Simulation summary

formula, space group, system, theory, remark, result, observed
hcp Ru, P63/mmc, -, EAM (force field), -, volume 13.6 Å³/atom, volume 13.57 Å³/atom (diffraction)
Sb4C3, R-3m, -, PET-OMAD-S (machine-learned potential), -, shear modulus (Hill average) 33.83 GPa; Young's modulus (Hill average) 84.43 GPa; elastic constant C11 144.9 GPa; elastic constant C12 44.44 GPa; elastic constant C13 20.26 GPa; elastic constant C33 75.93 GPa, -
zinc-blende GaAs, F-43m, -, DFT (LDA), doubtful: the gap is so narrow that the bands may be crossed or inverted, calculated smallest direct gap 0.141 eV, "band gap 1.4 eV (cubic, 298 K)"
Zr3CN2, I4/mmm, -, rev-vdW-DF2, -, formation energy -1.67 eV/atom, -
Ga3Nb, I4/mmm, -, PET-OMat-S (machine-learned potential), -, volume 16.1 Å³/atom, volume 15.69 Å³/atom (diffraction)
ε-HfH2, I4/mmm, under biaxial strain of -1.6% in the (001) plane, DFT-PBEsol, -, "density of states within about 0.2 eV of the Fermi level 0.208 states/eV per atom; mean Fermi velocity 4.309 10⁵ m/s; Drude plasma energy (mean over directions) 3.989 eV; Drude plasma energy (in the basal plane) 3.960 eV; Drude plasma energy (along c) 4.045 eV; resistivity times mean free path, ρλ (mean over directions) 17.25 10⁻¹⁶ Ω m²", -
WHfN2, P-6m2, -, DFT-PBEsol, -, volume 10.8 Å³/atom, -
fluorite-type LaH2, Fm-3m, -, PBE+D3(BJ), -, volume 14.6 Å³/atom, volume 15.09 Å³/atom (diffraction)